DFT results

* La2O in P4/mmm: SevenNet-0 (machine-learned potential) volume 24.0 Å³ per atom
* Ba2NbSnO6 in P4/mmm: HSE volume 14.2 Å³ per atom
* TiNbVW in F-43m, at 1.5 GPa: OFR2 volume 15.5 Å³ per atom
* Hg2Cd3S4Se in R3m, +3% biaxial strain in the (0001) plane: r²SCAN volume 27.1 Å³ per atom
* HfNi6Sn in P-6m2: HSE12 volume 12.4 Å³ per atom
* LuScTiCo3 in C2/m: MACE-MPA-0 (machine-learned potential) volume 15.2 Å³ per atom
* HfCo3 in Pm-3m: GGA-PBEsol volume 12.4 Å³ per atom
* WPd2Ag in P4/mmm: PET-MAD-S 1.6 (machine-learned potential) volume 15.6 Å³ per atom
* Cs3Rb3H3BrCl2 in Cm: r²SCAN volume 35.7 Å³ per atom
* VTa4NbC6 in P3m1: optB86b-vdW volume 10.8 Å³ per atom
* TiCu2Ni2 in I4/mmm: GGA-PBEsol volume 11.9 Å³ per atom
* tetragonal BaO2 in I4/mmm: r²SCAN volume 16.6 Å³ per atom; vs observed: volume = 16.33 Å³/atom (diffraction)
* BaMg2AgAu in I4mm: DFT-LDA volume 24.1 Å³ per atom
* Ti2ZnSn in P4/mmm: GGA-PBEsol volume 16.8 Å³ per atom
* Cd2Zn4SeS5 in P1, +3% uniaxial strain along [001]: SevenNet-l3i5+D3(BJ) (machine-learned potential) volume 22.0 Å³ per atom
* CsYCdBr6 in P312: optB86b-vdW (remark: doubtful: it relaxed to a cell whose proportions differ from the given one's by over 8%) volume 38.7 Å³ per atom
* Ga5AlP2As4 in R3, +1.2% uniaxial strain along [1-100]: r²SCAN volume 22.1 Å³ per atom
* Ga5PAsSb3 in Imm2, at 1 GPa: HSE volume 25.4 Å³ per atom
* Co2NiAl in P4/mmm, at 6 GPa: revTPSS volume 10.7 Å³ per atom
* TaNbCN in Pmm2: DFT-LDA volume 10.7 Å³ per atom
* LaCuGa2 in R-3m: HSE volume 21.2 Å³ per atom
* Li2Be2PBi in P4mm: GGA-PBEsol volume 15.7 Å³ per atom
* Au3Cu in I4/mmm, +1.2% biaxial strain in the (100) plane: PET-OMAD-S (machine-learned potential) volume 15.7 Å³ per atom; vs observed: unstrained Au3Cu (Pm-3m): volume = 15.76 Å³/atom (diffraction)
* MgZr2C in R-3m: r2SCAN+SOC volume 18.9 Å³ per atom